| Compound | Space group | Case | Functional | Calculated energy band gap [eV] | lab value |
|---|---|---|---|---|---|
| SnHf3O8 | P-43m, no. 215 | at 10 GPa | HSE06@PBE | 6.0 | - |
| AlBAs2 | P-3m1, no. 164 | - | HSE06 | 0.0 | - |
| WSSe | P-3m1, no. 164 | - | HSE06@PBE | 0.7 | WSSe (P3m1): optical gap 1.9 eV (film, 1 layer, 0 K, photoluminescence) |
| Al2TiBiO6 | R3, no. 146 | - | HSE06 | 0.0 | - |
| AlGa7N8 | P3m1, no. 156 | +2% biaxial strain parallel to (0001) | HSE06@PBE | 3.1 | - |
| In2Al4N5Sb | P3m1 | +1% biaxial strain in the (0001) plane | LDA | 0.0 | - |
| TaNbN2 | P3m1 | - | r2SCAN | 0.0 | - |
| LiCrS2 | C2/m | +0.8% biaxial strain in the (001) plane | HSE06 | 2.2 | - |
| B3 HfN | - | - | RPBE | 0.0 | HfN (Fm-3m): band gap 0 eV (a metal, no gap) |
| LuLaO3 | P3m1, no. 156 | - | HSE06@PBE | 6.0 | LuLaO3 (perovskite, Pnma): optical gap 5.6 eV |
| B5P2As2Sb | Imm2, no. 44 | - | HSE06 | 1.1 | - |
| CsCdF3 | Pm-3m | on the lattice of CsMgF3 | SCAN | 4.4 | - |